Computed values

Calculations on In2AlGa3Se6 in P-1 (P-1 order with 20% unlike pairs) with HSE06+D3(BJ) yield a theoretical Eg of 1.57 eV.
Calculations on Hg₂SSe in Pmmn, no. 59 with r2SCAN+rVV10 yield a theoretical Eg of 0.00 eV.
Calculations on TiOF in P41212 (on the lattice of VOF) with HSE03 yield a theoretical Eg of 1.95 eV.
Calculations on Sn₂ZnBeAs₄ in I4̄, no. 82 with LDA yield a theoretical Eg of 0.27 eV.
Calculations on SnAs4Se7 in P-3m1 (-1.2% uniaxial strain along [11-20]) with r2SCAN+rVV10 yield a theoretical Eg of 0.35 eV.
With HSE06, we obtain for gamma-Si3N4 in Fd-3m (+1.6% uniaxial strain along [110]) a theoretical Eg of 4.50 eV. As measured, unstrained Si3N4 (Fd-3m) has a band gap of 5.05 eV.
With HSE06, we obtain for GaIn₂SbAs₄ in I4̄2m, no. 121 a theoretical Eg of 0.00 eV.
Calculations on wolframite-type WMgO₄ in P2/c, no. 13 (under biaxial strain of -0.5% in the (001) plane) with GW (G₀W₀@r2SCAN) yield a theoretical Eg of 5.36 eV. In the lab, unstrained WMgO4 (wolframite, monoclinic, P2/c) shows a band gap of 4.06 eV.